Simulation summary

lead germanide (PbGe7) in Pmm2, no. 25
functional: GFN1-xTB (tight binding)
remark: without LO-TO splitting
highest optical phonon frequency at Γ: 224 1/cm

B2 ZrRu in Pm-3m, no. 221
functional: PBE
remark: without LO-TO splitting
highest optical phonon frequency at Γ: 181 1/cm

lithium hydride (LiH) in Fm-3m, no. 225
functional: PBEsol+D3(BJ)
remark: without LO-TO splitting
highest optical phonon frequency at Γ: 700 1/cm
measured: highest zone-centre phonon = 590.4 cm⁻¹ (zone-centre TO phonon)

Hf2SiGe in Pmmm, no. 47, fixed Ti2SiGe cell
functional: MACE-MPA-0 (machine-learned potential)
remark: without LO-TO splitting
highest optical phonon frequency at Γ: 401 1/cm

ruthenium nickel silicide (RuNi3Si8) in P4/mmm, no. 123
functional: GFN1-xTB (tight binding)
remark: without LO-TO splitting
highest optical phonon frequency at Γ: 295 1/cm

Ruddlesden-Popper distrontium titanate, under biaxial strain of -0.75% in the (100) plane
functional: r2SCAN
remark: without LO-TO splitting
highest optical phonon frequency at Γ: 578 1/cm
measured: unstrained Sr2TiO4 (I4/mmm): highest zone-centre phonon = 578 cm⁻¹ (powder, Raman)

1T-niobium(IV) telluride in P-3m1, no. 164
functional: optB88-vdW
remark: without LO-TO splitting
highest optical phonon frequency at Γ: 246 1/cm
measured: NbTe2 (monoclinic distorted 1T, C2/m): highest zone-centre phonon = 254.1 cm⁻¹ (Raman spectroscopy)

Au-Cu-In-Bi compound Au2Cu2InBi in I4mm, no. 107
functional: MACE-MPA-0 (machine-learned potential)
remark: without LO-TO splitting
highest optical phonon frequency at Γ: 166 1/cm

paraelectric lithium metatantalate
functional: MACE-MPA-0 (machine-learned potential)
remark: without LO-TO splitting
highest optical phonon frequency at Γ: 899 1/cm

InB5N6 in P-62m, no. 189
functional: PET-OMat-S+D3(BJ) (machine-learned potential)
remark: without LO-TO splitting
highest optical phonon frequency at Γ: 1532 1/cm

niobium tetratelluride (NbTe4) in P4/mcc, no. 124
functional: PBEsol
remark: without LO-TO splitting
highest optical phonon frequency at Γ: 225 1/cm

rock-salt magnesium sulphide in Fm-3m, no. 225, P = 5 GPa
functional: PBEsol+D3(BJ)-ATM
remark: without LO-TO splitting
highest optical phonon frequency at Γ: 301 1/cm
measured: MgS (Fm-3m) at ambient pressure: highest zone-centre phonon = 240 cm⁻¹ (infrared spectroscopy)

PdIr2Si3 in P4mm
functional: SevenNet-l3i5 (machine-learned potential)
remark: doubtful: it relaxed to a cell whose proportions differ from the given one's by over 8%; without LO-TO splitting
highest optical phonon frequency at Γ: 431 1/cm

PbHg2Se2Te in Immm, no. 71
functional: PET-MAD-S 1.6 (machine-learned potential)
remark: without LO-TO splitting
highest optical phonon frequency at Γ: 142 1/cm

aluminium dichloride (AlCl2) in Pnna, no. 52
functional: PBEsol
remark: without LO-TO splitting
highest optical phonon frequency at Γ: 505 1/cm

TaMoN2 in P4/mmm
functional: PET-OMat-S (machine-learned potential)
remark: without LO-TO splitting
highest optical phonon frequency at Γ: 420 1/cm

magnesium zinc selenide (MgZnSe2) in R3m, no. 160
functional: MACE-MPA-0+D3(BJ) (machine-learned potential)
remark: without LO-TO splitting
highest optical phonon frequency at Γ: 324 1/cm

Al2SeS in P3m1, no. 156, under biaxial strain of +1.6% in the (0001) plane
functional: PBE+D3(BJ)
remark: without LO-TO splitting
highest optical phonon frequency at Γ: 470 1/cm

Cu2AlGaS4 in I-4, -3% biaxial strain in the (001) plane, other dimensions held
functional: PBE
remark: without LO-TO splitting
highest optical phonon frequency at Γ: 456 1/cm

In3AsSb2 in I-4m2, no. 119, under biaxial strain of +0.75% in the (001) plane
functional: PET-MAD-S 1.6 (machine-learned potential)
remark: without LO-TO splitting
highest optical phonon frequency at Γ: 194 1/cm

Pb3S2Se in Immm
functional: PBEsol
remark: without LO-TO splitting
highest optical phonon frequency at Γ: 203 1/cm

strontium scandium niobium oxide (Sr2ScNbO6) in Pmm2, no. 25, fixed Ba2ScNbO6 cell
functional: PBEsol
remark: without LO-TO splitting
highest optical phonon frequency at Γ: 730 1/cm

ThMoB4 in Cmmm
functional: r2SCAN
remark: without LO-TO splitting
highest optical phonon frequency at Γ: 868 1/cm

In4SbP3 in P-43m, no. 215
functional: PET-OMAD-S (machine-learned potential)
remark: without LO-TO splitting
highest optical phonon frequency at Γ: 297 1/cm